Computed values

At the HSE06 hybrid DFT level, SrZn₂As₂ (No. 164) shows a theoretical band gap Eg of 1.11 eV.
According to HSE06 hybrid DFT, RhTaO4 (Cmmm) has a theoretical band gap Eg of 1.21 eV.
At the HSE06 hybrid DFT level, LiScO₂ (No. 141) shows a theoretical band gap Eg of 5.82 eV.
According to HSE06 hybrid DFT, Pb₂MgWO₆ (No. 225) has a theoretical band gap Eg of 3.51 eV.
At the HSE06 hybrid DFT level, LaSc(BO₃)₂ (No. 167) shows a theoretical band gap Eg of 6.85 eV.
According to r2SCAN+rVV10, Ca3YSb3 (R3c) has a theoretical band gap Eg of 0.48 eV.
At the HSE06 hybrid DFT level, KSi2BS6 (C2) shows a theoretical band gap Eg of 2.53 eV.
At the r2SCANh level, Mg₂TiNb₈O₁₆ (No. 3) shows a theoretical band gap Eg of 0.80 eV.
According to HSE06 hybrid DFT, Li₂CuN (No. 191) has a theoretical band gap Eg of 0.54 eV.
At the r2SCAN meta-GGA level, YBeScO4 (Pnma) shows a theoretical band gap Eg of 4.96 eV.
According to HSE06+D3, HfSnSe₂S (No. 31) has a theoretical band gap Eg of 1.20 eV.
According to r2SCAN meta-GGA, K₂NaAlH₅ (No. 38) has a theoretical band gap Eg of 0.69 eV.
According to DD-r2SCANH with spin-orbit coupling, CsAuTeS₂ (No. 15) has a theoretical band gap Eg of 2.58 eV.
According to HSE06 hybrid DFT, Li₂Ba₂BeSi₅O₁₄ (No. 5) has a theoretical band gap Eg of 6.73 eV.
According to DFT (PBE), ZrNi₁₂B₆ (No. 166) has a theoretical band gap Eg of 0.00 eV.
According to HSE06 hybrid DFT, BaSrIrH₅ (No. 44) has a theoretical band gap Eg of 0.99 eV.
At the GW (G0W0@r2SCAN) level, He2MoS2 (P3m1) shows a theoretical band gap Eg of 2.42 eV.
At the HSEsol level, KAuSe₂ (No. 127) shows a theoretical band gap Eg of 1.65 eV.
At the DD-r2SCANH level, K₂P₄S₁₁ (No. 1) shows a theoretical band gap Eg of 3.77 eV.
According to DD-r2SCANH with spin-orbit coupling, KAlICl₃ (No. 33) has a theoretical band gap Eg of 7.03 eV.
As measured, LiBO2 (P21/c) has an optical gap of 7.56 eV (vacuum-UV transmission cutoff). At the HSE06 hybrid DFT level, LiBO₂ (No. 33) shows a theoretical band gap Eg of 10.01 eV.
According to HSE06 hybrid DFT, KLiWO₄ (No. 173) has a theoretical band gap Eg of 6.19 eV.
According to r2SCAN meta-GGA, GdNiC₂ (No. 9) has a theoretical band gap Eg of 0.00 eV.
According to r2SCAN meta-GGA, Sr₂CoSbO₆ (No. 14) has a theoretical band gap Eg of 0.82 eV.
At the r2SCAN meta-GGA level, NaZnPO₄ (No. 63) shows a theoretical band gap Eg of 3.94 eV.
Measurements on SnTe (NaCl type, Fm-3m) find a band gap of 0.18 eV (at L). At the HSEsol level, SnTe (Pnma) shows a theoretical band gap Eg of 0.35 eV.
According to GW (G0W0@r2SCAN), Li₂SiF₆ (No. 149) (start: r²SCAN) has a theoretical band gap Eg of 14.17 eV.
At the HSE06 hybrid DFT level, KCN (No. 107) shows a theoretical band gap Eg of 6.36 eV.
According to HSE06 hybrid DFT, RbHgF2 (I4/mmm) has a theoretical band gap Eg of 1.43 eV.
According to r2SCAN meta-GGA, Li2SrCa2O4 (R3m) has a theoretical band gap Eg of 4.34 eV.
According to HSE06 hybrid DFT, Y₂CuTe₃I (No. 156) has a theoretical band gap Eg of 0.85 eV.
At the HSE06 hybrid DFT level, CsCuZn₂Se₃ (No. 40) shows a theoretical band gap Eg of 1.23 eV.